Computed values

With r2SCAN+rVV10, we obtain for CoSbTe [P21/c] a formation enthalpy of -0.20 eV/atom.
With PBE+U, we obtain for CrMnAsO6 [P-421m] a formation enthalpy of -1.80 eV/atom.
With DFT-r2SCAN, we obtain for TaOsK2O6 [P4/mmm] a formation enthalpy of -2.20 eV/atom.
Calculations on Sn2AlNa [P212121] with DFT-PBE yield a formation enthalpy of -0.11 eV/atom.
Calculations on Mn2S3O12 [R-3] with DFT-r2SCAN yield a formation enthalpy of -1.59 eV/atom. Measurements on Mn2S3O12 (phase not stated) find a formation enthalpy of -1.701 eV/atom (298 K).
Calculations on ThMnPO [P4/nmm] with r2SCAN+rVV10 yield a formation enthalpy of -2.25 eV/atom.
With r2SCAN+rVV10, we obtain for Al2Te5 [C2/m] a formation enthalpy of -0.38 eV/atom.
Calculations on SiH4 [I-42m] with r2SCAN+D3 yield a formation enthalpy of 0.00 eV/atom.
Calculations on Nb6BS3 [P6322] with DFT (LDA) yield a formation enthalpy of -0.77 eV/atom.
Calculations on FeAsO4 [I41md] with r2SCAN+rVV10 yield a formation enthalpy of -1.46 eV/atom. Experimentally, FeAsO4 (P21/c) has a formation enthalpy of -899 kJ/mol (298.15 K, calorimetry).
Calculations on ZnPt2Li [P4/mmm] with DFT-r2SCAN yield a formation enthalpy of -0.60 eV/atom.
Calculations on TiK2O3 [Cmcm] with DFT-r2SCAN yield a formation enthalpy of -2.65 eV/atom. Measurements on it find a formation enthalpy of -1610 kJ/mol, or -2.781 eV/atom.
With DFT-PBE, we obtain for Ga3Mg [I4/mmm] a formation enthalpy of -0.08 eV/atom.
With r2SCAN+rVV10, we obtain for β-ZnP2O6 a formation enthalpy of -2.23 eV/atom. In experiments on ZnP2O6 (phase not stated), the formation enthalpy is -497.9 kcal/mol (single crystal, 298.15 K).
With DFT-r2SCAN, we obtain for Ni4ZrB [R3m] a formation enthalpy of -0.43 eV/atom.
Calculations on Mg2SrP2 [P-3m1] with DFT-r2SCAN yield a formation enthalpy of -1.16 eV/atom.
Calculations on LuBC2 [Pbam] with DFT-r2SCAN yield a formation enthalpy of -0.20 eV/atom.
Calculations on NbGdC2 [P63/mmc] with DFT-r2SCAN yield a formation enthalpy of -0.45 eV/atom.
With DFT-r2SCAN, we obtain for Hg3Ni2Te2F6 [P-3m1] a formation enthalpy of -1.52 eV/atom.
Calculations on IrNiSr2O6 [P21/c] with r2SCAN+U yield a formation enthalpy of -2.01 eV/atom.
With DFT-PBE, we obtain for TlLuSI2 [Pnma] a formation enthalpy of -1.29 eV/atom.
Calculations on Li2CoCl4 [Cmmm] with r2SCAN+U yield a formation enthalpy of -1.64 eV/atom.
Calculations on FeMnRbF6 [F-43m] with r2SCAN+U yield a formation enthalpy of -2.87 eV/atom.
Calculations on SnTlLiF6 [P312] with r2SCAN+rVV10 yield a formation enthalpy of -2.72 eV/atom.